[rVV10] XeC2O4F2 (space group C2/m, no. 12), (100) biaxial strain, ε = -1.5%: maximum first-shell Xe–neighbour separation r_max = 2.057 Å, strain component in the direction normal to (100) = 1.644 %
[r2SCAN+rVV10] SnZrHfS6 (space group R-3, no. 148), in the unit cell of HfTiSnS6: mean nearest-neighbour distance = 2.543 Å, Zr-site bond length averaged over the 6 nearest neighbours = 2.552 Å
[PBEsol] hexagonal NiCsF3, spins antiparallel between neighbouring (0001) planes: net spin moment = 0.00 Bohr magnetons per atom [experiment: NiCsF3 (phase not stated): saturation moment per atom = 0.12 μB (4.2 K, not the form ordering near 2.7 K)]
[r2SCAN] PdU2C2 (space group I4/mmm, no. 139) (remark: doubtful): V/N = 15.9 Å^3/atom
[r2SCAN] U3O8 (space group Cmmm), +2.25% biaxial strain in the (010) plane, other dimensions held: calculated bandgap energy = 0.45 eV [experiment: U3O8 (Amm2): band gap = 1.89 eV (film, UV-vis spectroscopy)]
[PBEsol] Ga2AgMnTe4 (space group I-42m, no. 121): vt (polycrystal) = 1.388 km/s, Debye temperature derived from elastic moduli = 150.3 K
[PBEsol+DMFT] W4Mn8TiTa3 (space group Pm-3m, no. 221): calculated bandgap energy = 0.00 eV
[LDA] Co6MnTi (space group P4/mmm, no. 123): density of states within about 0.2 eV of the Fermi energy = 1.153 states/eV per atom, spin polarization ratio near the Fermi energy = 21.18 %, largest on-site spin moment = 1.184 μB
[r2SCAN+D3(BJ)] CB4Cl6O (space group R3m), +4.5% shear strain between [0001] and [11-20]: calculated bandgap energy = 4.47 eV
[r2SCAN] Sn3Ge7Si2 (space group Cm, no. 8), (010) biaxial strain, ε = -2%: density of states within about 0.4 eV of the Fermi energy = 0.078 states/eV per atom, energy difference ΔE with respect to the unstrained lattice = 10.02 meV per atom, average in-plane stress (tensile positive) = -3.162 GPa
[PBEsol] AgNi4Ca2P3 (space group P-4m2, no. 115) (remark: without LO-TO splitting): highest-frequency Γ mode without LO–TO splitting = 394 cm⁻¹
[HSE06+D3(BJ)] C2F3N (space group P21/c), at 1.5 GPa: calculated smallest direct gap = 8.643 eV